We ran GFN1-xTB (tight binding) on ordered Si<sub>0.5</sub>Ge<sub>0.5</sub> in Pmma ([010]–[100] shear strain: +1.8%) and found that its calculated band gap is 0.0 eV. Experimentally, Si0.5Ge0.5 (alloy, amorphous) has an optical gap of 1.43 eV (film, hydrogenated a-Si,Ge:H, about 50 at.% Ge, magnetron sputtered, Tauc plot).

We ran PET-MAD-S 1.6 (machine-learned potential) on PbCdCs<sub>2</sub>Br<sub>6</sub> in P4/mmm ((100)-plane biaxial strain: +3%) and found that its volume is 40 Å³/atom.

We ran DFT (r2SCAN) on sylvite (muriate of potash) (P = 8 GPa) and found that its volume is 25 Å³/atom. Experimentally, KCl (Fm-3m) at ambient pressure has a volume of 30.94 Å³/atom (diffraction).

We ran SCAN on CrWN2 in P-6m2 (remark: not the ground state) and found that its density of states within about 0.2 eV of the Fermi level is 0.619 states/eV per atom, its mean Fermi velocity is 2.415 10⁵ m/s, its spin polarisation near the Fermi level is 74.96 % and its largest spin moment on one atom is 1.831 μB.

When Zn<sub>5</sub>MgO<sub>6</sub> in R3 is calculated with BLYP, the energy of formation is -1.9 eV/atom.

We ran rev-vdW-DF2 on AlBNSb in P3m1 (with the lattice vectors of AlBNAs) (remark: doubtful) and found that its mean Fermi velocity is 8.615 10⁵ m/s.

When ordered WSe<sub>1.75</sub>Te<sub>0.25</sub> in P3m1 ((0001)-plane biaxial strain: +1.5%) is calculated with SevenNet-0+D3(BJ) (machine-learned potential), the energy relative to the unstrained cell is 6.020 meV/atom and the mean in-plane stress, positive in tension is 3.038 GPa.

When a sheet of ZrTe5 (+2.25% biaxial strain in its plane) is calculated with DFT-PBEsol, the calculated band gap is 0.0 eV.

When Hf3Si3N8 in R3 (+0.5% uniaxial strain along [1-100]) is calculated with CHGNet 0.3.0 (machine-learned potential), the energy relative to the unstrained cell is 0.211 meV/atom and the uniaxial stress, positive in tension is 1.080 GPa.

We ran PW91 on beta-FeB in Pnma (spins alternating (010) planes) (remark: doubtful: it includes the strain energy of another functional's geometry) and found that its energy relative to the ferromagnetic start is 55.70 meV per Fe atom.

We ran SevenNet-l3i5 (machine-learned potential) on ordered Ta<sub>0.5</sub>Nb<sub>0.5</sub>N in Ama2 and found that its volume is 11 Å³/atom.

When Sn<sub>3</sub>C<sub>5</sub> in P-43m is calculated with DFT-PBE (remark: doubtful), the density of states within about 0.2 eV of the Fermi level is 0.176 states/eV per atom.